compound & symmetry & system & measured & functional & remark & mean atomic volume [Å^3/atom] \\
\hline
orthorhombic Sc$_{2}$AlInN$_{4}$ & Imma & ordered, space group Imma, 46% unlike pairs & - & PET-MAD-S 1.6 (machine-learned potential) & - & 10.9 \\
tetragonal Hf$_{2}$Nb$_{2}$CrN$_{5}$ & I4/mmm & - & - & PET-OMat-S (machine-learned potential) & - & 11.0 \\
rhombohedral Ru$_{2}$CoPtSi$_{8}$ & R3m & - & - & SevenNet-l3i5 (machine-learned potential) & - & 14.6 \\
tetragonal KSrZrNbO$_{6}$ & P4/nmm & +1.5% isotropic strain within the (001) plane & - & r²SCAN & - & 13.9 \\
tetragonal Hg$_{5}$Se$_{2}$Te$_{3}$ & I$\bar{4}$m2 & - & - & PBE & - & 34.5 \\
MgSiNSb & P3m1 & -1% uniaxial strain along [0001] & - & RPBE & - & 20.5 \\
Pb7S4Se3 & R-3m & -3% uniaxial strain along [11-20] & - & SevenNet-0 (machine-learned potential) & - & 28.1 \\
cubic K$_{2}$AgFeF$_{6}$ & Fm$\bar{3}$m & - & - & PBEsol & - & 15.6 \\
Ba2YNbO6 & Fm-3m & +0.75% biaxial strain in the (001) plane & unstrained Ba2YNbO6 (Fm-3m): volume 14.99 Å³/atom (diffraction) & PBE & - & 15.5 \\
tetragonal LaAlO$_{3}$ (lanthanum aluminum oxide) & I4/mcm & under 9 GPa & LaAlO3 (Pm-3m) at ambient pressure: volume 11.08 Å³/atom (diffraction) & LDA & - & 10.1 \\
HfPd2Te4Se2 & P3m1 & -1.6% biaxial strain in the (0001) plane & - & PBE+D3(BJ) & - & 23.5 \\
γ-CuBr & F-43m & started as I-4m2 & volume 23.03 Å³/atom (diffraction) & GFN1-xTB (tight binding) & - & 24.5 \\
bismuthinite (Bi2S3) & Pnma & +1.2% biaxial strain in the (001) plane & unstrained Bi2S3 (Pnma): volume 25.35 Å³/atom (diffraction) & PET-OMat-S+D3(BJ) (machine-learned potential) & - & 24.5 \\
SnGeSi2O8 & P1 & - & - & PET-MAD-S 1.6 (machine-learned potential) & - & 15.2 \\
Al3PAs2 & P3m1 & +1.5% biaxial strain in the (0001) plane & - & r²SCAN & - & 22.6 \\
LaLuY2O6 & P3m1 & -2.25% biaxial strain in the (0001) plane & - & MACE-MPA-0 (machine-learned potential) & - & 13.9 \\
zinc blende ZnS & F$\bar{4}$3m & -0.5% isotropic strain within the (111) plane & unstrained ZnS (F-43m): volume 19.84 Å³/atom (diffraction) & PBEsol & - & 19.1 \\
orthorhombic SiGe & Imm2 & -1.5% isotropic strain within the (001) plane & - & LDA & - & 21.4 \\
Sr2OI2 & Cmmm & - & Sr2OI2 (Ibam): volume 31.09 Å³/atom (173 K, diffraction) & PBE & - & 31.9 \\
tetragonal Sr$_{2}$TiSnO$_{6}$ & P4/mmm & under 8 GPa & - & CHGNet 0.3.0+D3(BJ) (machine-learned potential) & - & 12.3 \\
monoclinic W$_{4}$S$_{3}$Te$_{5}$ & Pm & uniaxial strain ∥ [010]: -1% & - & rev-vdW-DF2 & - & 23.9 \\
hexagonal WN (tungsten mononitride) & P6$_{3}$mc & -2.4% isotropic strain within the (0001) plane & unstrained WN (P-6m2): volume 10.23 Å³/atom (diffraction) & PET-MAD-S 1.6 (machine-learned potential) & - & 11.5 \\
BiSbTe3 & R3m & - & - & MACE-MPA-0 (machine-learned potential) & doubtful: it relaxed to a cell whose proportions differ from the given one's by over 8% & 32.9 \\
Mg3ZnO4 & P4/mmm & - & - & PET-OMat-S+D3(BJ) (machine-learned potential) & - & 9.5 \\